MnAs (P63/mmc): theory against experiment

### Lattice constant a
| source | value | notes |
|---|---|---|
| PBEsol | 3.575 Å | calculated |
| measured | 3.72 Å | NiAs type |
| measured | 3.71 Å | NiAs type |
| measured | 3.724 Å | α, NiAs type |

### Band gap
| source | value | notes |
|---|---|---|
| r²SCAN+U | 0.00 eV | calculated |
| PBEsol | 0.00 eV | calculated |
| revTPSS | 0.00 eV | calculated |
| LDA (VWN) | 0.00 eV | calculated |
| vdW-DF2 | 0.00 eV | calculated |
| r2SCAN | 0.00 eV | calculated |
| rSCAN | 0.00 eV | calculated |
| LDA | 0.00 eV | calculated |
| WC | 0.00 eV | calculated |
| PBE | 0.00 eV | calculated |
| measured | 0 eV | a metal, no gap |

### Formation energy
| source | value | notes |
|---|---|---|
| PET-OMat-S (machine-learned potential) | -0.251 eV/atom | calculated |
| MACE-MPA-0 (machine-learned potential) | -0.279 eV/atom | calculated |
| PBEsol | -0.238 eV/atom | calculated |
| measured | -13.7 kcal/mol, or -0.297 eV/atom | formation enthalpy, 298 K |
| measured | -57 kJ/mol, or -0.295 eV/atom | formation enthalpy, hexagonal, 298 K |
| measured | -56.91 kJ/mol, or -0.2949 eV/atom | formation enthalpy, powder |
| measured | -57.7 kJ/mol, or -0.299 eV/atom | formation enthalpy, NiAs type, 298 K |

### Net moment
| source | value | notes |
|---|---|---|
| revTPSS | 1.36 μB/atom | calculated |
| PBE | 1.257 μB/atom | calculated |
| PBEsol | 1.23 μB/atom | calculated |
| LDA | 1.115 μB/atom | calculated |
| rSCAN | 1.551 μB/atom | calculated |
| WC | 1.234 μB/atom | calculated |
| LDA (VWN) | 1.145 μB/atom | calculated |
| r²SCAN+U | 2.005 μB/atom | calculated |
| r2SCAN | 1.538 μB/atom | calculated |
| vdW-DF2 | 1.748 μB/atom | calculated |
| measured | 1.7 μB | saturation moment per atom, NiAs type, extrapolated to 0 K, magnetization |
| measured | 1.8 μB | saturation moment per atom, polycrystal, 2 K, SQUID magnetometry |
| measured | 1.65 μB | saturation moment per atom, 0 K, absolute saturation |
| measured | 1.725 μB | saturation moment per atom, hexagonal NiAs-type, 4.2 K |

### Density
| source | value | notes |
|---|---|---|
| PBEsol | 7.283 g/cm³ | calculated |
| r²SCAN+U | 5.73 g/cm³ | calculated |
| measured | 6.18 g/cm³ | - |
| measured | 6.2 g/cm³ | hexagonal, X-ray diffraction |
| measured | 6.17 g/cm³ | powder, 293 K |

### Lattice constant c
| source | value | notes |
|---|---|---|
| PBEsol | 5.351 Å | calculated |
| measured | 5.691 Å | NiAs type, 293 K |
| measured | 5.69 Å | NiAs type |
| measured | 5.71 Å | NiAs type (B8) |